Simulation summary

[r2SCAN+D3(BJ)-ATM] Ruddlesden-Popper Sr₂TiO₄ (I4/mmm, #139): lowest optical phonon at the zone centre (negative if imaginary) = 119.8 cm⁻¹, mean electronic relative permittivity = 4.554, long-wavelength refractive index (mean over directions) = 2.134, birefringence (extraordinary less ordinary index) = -0.052 [measured: electronic permittivity 4.5 (powder, infrared reflectivity fit)]
[DFT (PBEsol)] moganite (SiO₂), +1.5% biaxial strain in the (010) plane: energy relative to the unstrained cell = 1.304 meV/atom, mean in-plane stress, positive in tension = 1.027 GPa
[PET-OMat-S (machine-learned potential)] As2 B3 Sb1 (I-4m2, #119), at 5 GPa: mean lattice thermal conductivity at 300 K = 282.5 W/(m K), lattice thermal conductivity across the c axis at 300 K = 342.6 W/(m K), mean lattice thermal conductivity at 300 K with a single isotope of each element = 331.8 W/(m K)
[HISS] Mn2Fe2N (P4/mmm): density of states within about 0.4 eV of the Fermi level = 0.213 states/eV per atom, spin polarisation near the Fermi level = -62.17 %, largest spin moment on one atom = 3.723 μB